PBE gives K6ZnSe4 (P63mc) an energy of formation of -1.09 eV/atom.
PBEsol predicts that BVO4 (Cmmm) has an energy of formation of -1.86 eV/atom.
LDA predicts that PdCuNiSn (Pmn21) has an energy of formation of -0.20 eV/atom.
LDA gives WReS3Se (P3m1) an energy of formation of -0.73 eV/atom.
r2SCAN gives Hg2Mg3S2Se3 (R3m) (remark: doubtful: it includes the strain energy of another functional's geometry) an energy of formation of -0.99 eV/atom.
PBE gives Sn2HfTiO6 (Amm2) (remark: doubtful: it includes the strain energy of another functional's geometry) an energy of formation of -2.34 eV/atom.
LDA gives mawbyite (H2PbFe2As2O10) (remark: doubtful) an energy of formation of -1.40 eV/atom.
rev-vdW-DF2 gives AlBAs2 (C2/m) an energy of formation of 0.00 eV/atom.
PBE predicts that TiMg (Pm-3m) has an energy of formation of 0.26 eV/atom.
PBE predicts that wurtzite MgSe (P63mc) has an energy of formation of -1.26 eV/atom. In experiments on MgSe (Fm-3m), the formation enthalpy is -293 kJ/mol (powder, tabulated experimental enthalpy).
PBE gives ScGa2N3 (Cm) (remark: doubtful: it includes the strain energy of another functional's geometry) an energy of formation of -0.80 eV/atom.
PBE+SOC predicts that HfSe2 (P63/mmc) (remark: doubtful: it includes the strain energy of another functional's geometry) has an energy of formation of -1.15 eV/atom.
PBE gives CaSrZr2O6 (P4/mmm) an energy of formation of -3.21 eV/atom.
r2SCAN gives Mn4N (Pm-3m) (remark: doubtful: it includes the strain energy of another functional's geometry) an energy of formation of 0.05 eV/atom. In experiments on it, the formation enthalpy is -30 kcal/mol, or -0.26 eV/atom (298 K).
PBEsol predicts that Na2Mn2AsBi (P4mm) has an energy of formation of -0.07 eV/atom.
PBEsol predicts that MnVAs2 (P-3m1) has an energy of formation of -0.35 eV/atom.